Calculated properties

formula, symmetry, system, method, remark, result, experiment
CuNi2AgAl4, "P4/mmm, no. 123", -, PET-OMat-S (machine-learned potential), -, lowest Γ-point phonon frequency excluding acoustic modes (imaginary reported as negative) 74.89 cm-1, -
V2TiC3, "P-3m1, no. 164", constrained to the Ta2TiC3 lattice, DFT (PBE), -, mean density of states in a window of roughly ±0.2 eV centred on EF 0.516 states/eV per atom, -
CaMgF2I2, "R-3m, no. 166", -, PET-MAD-S 1.6+D3(BJ) (machine-learned potential), -, lowest Γ-point phonon frequency excluding acoustic modes (imaginary reported as negative) -158.5 cm-1, -
SiO2 (silicon(IV) oxide), "Ima2, no. 46", "ε_biax = +2.25% in the (100) plane, all other strains zero", r2SCAN meta-GGA, -, average electron effective mass 0.62 m_0, "SiO2 (amorphous): electron mass = 0.5 m_e (film, tunnelling effective mass, thermally grown thin oxide, Fowler-Nordheim tunnelling)"
Mg2Zn3SeTe4, R3m, -, mBJ, -, harmonic mean of the directional hole effective masses 0.451 m_0, -
ordered Si0.25Ge0.75, "P-4m2, no. 115", "(001) biaxial strain, ε = +1.2%", Tersoff (force field), without LO-TO splitting, ω_max(Γ) 430 cm-1, -
W2SSe3, P2/m, -, MACE-MPA-0+D3(BJ) (machine-learned potential), -, volume 19.7 Å³ per atom, -
Dion–Jacobson layered perovskite CsLaNb2O7, -, -, HSE06@PBE, -, calculated band gap 3.55 eV, -
TiWO5, "Pmn21, no. 31", "(001) biaxial strain, ε = +0.5%", PET-OMAD-S (machine-learned potential), -, volume 13.2 Å³ per atom, -
ordered Ga0.5Al0.5As0.5Sb0.5, "R3m, no. 160", "(10-10) biaxial strain, ε = +1%", DFT (PBEsol), -, lowest Γ-point phonon frequency excluding acoustic modes (imaginary reported as negative) 54.25 cm-1, -
TiMoS3Se, "P3m1, no. 156", under uniaxial strain of -1% in the [11-20] direction, PBE+D3(BJ), -, volume 18.3 Å³ per atom, -
TiSiO4 (titanium orthosilicate), "F-43m, no. 216", -, RPBE, -, volume 21.5 Å³ per atom, -
Cr3Hf2ZrN6, "Amm2, no. 38", shear strain of +3% between the [010] and [100] directions, DFT (PBEsol), -, magnetic moment 0.64 μ_B/atom, -
ordered MoSe0.5Te1.5, -, two-dimensional (2D) nanosheet, PBE+D3(BJ), doubtful, work function 4.41 eV, -
HfWN2, "P3m1, no. 156", -, DFT (PBEsol), doubtful, formation energy from the elements -0.77 eV atom⁻¹, -
AuPO2, "R-3m, no. 166", -, DFT (PBE), doubtful, mean density of states in a window of roughly ±0.2 eV centred on EF 0.087 states/eV per atom, -
2H-LiNbS2, "P63/mmc, no. 194", at a pressure of 8 GPa, DFT (PBE), -, unit-cell edge length a 3.296 Å; lattice parameter c 12.44 Å; crystallographic density Dx 4.653 g/cm^3; ⟨dNN⟩ 2.451 Å; minimum first-shell distance around Nb 2.469 Å; maximum first-shell Nb–neighbour separation r_max 2.469 Å, "LiNbS2 (P63/mmc) at ambient pressure: a = 3.331, c = 12.9 Å (diffraction)"
KMnH3, "Pm-3m, no. 221", FM state, r2SCAN meta-GGA, -, magnetic moment 0.91 μ_B/atom, -
Ni4GeSi3, Pm, +2% uniaxial strain along [010], PW91, -, volume 12.7 Å³ per atom, -
SrC2-II, C2/c, -2% uniaxial strain along [001], DFT (PBE), -, ε(0) 9.4, -
ordered Ge0.2Si0.8C, "I-4m2, no. 119", "(001) biaxial strain, ε = +1.6%", GFN1-xTB (tight binding), doubtful, harmonic mean of the directional hole effective masses 0.708 m_0, -
VMo2N3, "P-3m1, no. 164", -, SevenNet-0 (machine-learned potential), -, lowest Γ-point phonon frequency excluding acoustic modes (imaginary reported as negative) 69.56 cm-1, -
SrMnO3 (strontium manganese trioxide), "I4/mcm, no. 140", constrained to the CaMnO3 lattice, DFT (PBE), -, ⟨dNN⟩ 2.012 Å; avg. NN distance at the Sr site (8 neighbors) 2.594 Å, -
GeSiO4, Cmmm, -3% biaxial strain in the (001) plane, PBE0@PBE, -, calculated band gap 6.30 eV, -
cinnabar-type mercury monoxide, -, -, PBE+D3(BJ), -, harmonic mean of the directional hole effective masses 1.677 m_0, -
Na6CSe, "R-3m, no. 166", -, AM05, -, formation energy from the elements 0.18 eV atom⁻¹, -
ordered Mg0.5Cd0.5Se, "P3m1, no. 156", -, DFT-LDA, -, bulk modulus B0 54 GPa, -
BiIn2GaO6, R3, -, HSE06 hybrid DFT, -, calculated direct band gap 3.520 eV, -
NaAlSi, "P4/nmm, no. 129", -, PET-OMat-S (machine-learned potential), -, volume 21.0 Å³ per atom, volume = 21.03 Å³/atom (diffraction)
α-Al2O3, R-3c, -, HSE06+D3(BJ), -, calculated direct band gap 7.685 eV, "band gap = 9.0 eV (sapphire, 300 K)"
AgInSeTe, "I212121, no. 24", "(001) biaxial strain, ε = -2.4%", DFT (PBE), -, volume 31.4 Å³ per atom, -
AuSi2N3, "Cmc21, no. 36", -, r2SCAN meta-GGA, -, maximum first-shell Si–neighbour separation r_max 1.783 Å, -